Calculated properties

DFT (LDA) gives ordered W0.5Mo0.5S2 (No. 187) (at 0.5 GPa) (remark: without LO-TO splitting) an ω_max(Γ) of 474 1/cm.

PBE+D3(BJ) gives W2Mo2S7Te (No. 156) a hole eff. mass (directional harmonic avg.) of 0.978 m0, a Voigt–Reuss–Hill shear modulus of 46.78 GPa, a Young's modulus (Voigt–Reuss–Hill average) of 112.4 GPa, a second-order elastic constant C11 of 230.5 GPa and a second-order elastic constant C12 of 49.94 GPa.

DFT (LDA) predicts that titanium dioxide(B) (+2.4% uniaxial strain along [010]) has a V/N of 11.6 A^3/atom. Measurements on unstrained TiO2 (P42/mnm) find a volume of 10.40 Å³/atom (diffraction).

B3LYP predicts that wurtzite indium antimonide has a calculated E_gap of 0.41 eV. Experimentally, InSb (cubic, F-43m) has a band gap of 0.18 eV (300 K).

DFT-PBEsol predicts that ordered AlAs0.5Sb0.5 (No. 156) has a calculated E_gap of 0.38 eV.

HSE06@PBE gives KCaZrTaO6 (No. 216) (at 4 GPa) a calculated E_gap of 4.66 eV.

DFT-PBE predicts that LiLaPbP2 (No. 47) (-1.5% biaxial strain in the (001) plane) has a N(E) within ~0.2 eV of E_F of 0.290 states/eV per atom and a mean in-plane normal stress in the tension-positive convention of -2.287 GPa.

Stillinger-Weber (force field) predicts that ordered Hg0.5Zn0.5S (No. 186) has a Voigt–Reuss–Hill shear modulus of 28.22 GPa, a Young's modulus (Voigt–Reuss–Hill average) of 76.38 GPa, a second-order elastic constant C11 of 130.2 GPa, a second-order elastic constant C12 of 67.38 GPa, a second-order elastic constant C13 of 63.81 GPa and a second-order elastic constant C33 of 129.9 GPa.

rev-vdW-DF2 gives SnGe3SSe3 (No. 6) (+3% uniaxial strain along [001], other dimensions held) an average distance from each atom to its closest neighbor of 2.569 Å, a shortest bond length from Se to its first coordination sphere of 2.582 Å and a longest Se–X distance (X = first-shell neighbor) of 2.839 Å.

DFT-PBEsol gives gamma-dicalcium silicate (No. 62) (+1.2% biaxial strain in the (010) plane) a V/N of 13.8 A^3/atom. When unstrained Ca2SiO4 (Pnma) is measured, the volume is 13.72 Å³/atom (diffraction).

MACE-MPA-0 (machine-learned potential) predicts that rock-salt InN (Fm-3m) (+2.4% biaxial strain in the (001) plane, other dimensions held) has an E_strained − E_unstrained of 16.17 meV per atom and a mean in-plane normal stress in the tension-positive convention of 7.735 GPa.

PET-OMAD-S (machine-learned potential) predicts that YMg (No. 221) (on the lattice of YZn) (remark: without LO-TO splitting) has an ω_max(Γ) of 294 1/cm.

DFT-HSE06 gives Sn2SbVO6 (Amm2) a calculated minimum direct band gap of 2.210 eV.

PBE+U gives Cu3ZnV8O16 (No. 5) a length of lattice vector a of 8.530 Å, a b of 8.625 Å, a cell parameter along the c axis of 8.472 Å and a conventional-cell β of 90.30 deg.

rVV10 gives silicon-I a V/N of 20.6 A^3/atom. Experimentally, it has a volume of 20.02 Å³/atom (298 K, diffraction).

DFT-PBEsol gives Re2WMoO12 (No. 99) (+0.8% biaxial strain in the (001) plane) a strain perpendicular to the (001) plane of -0.491 %.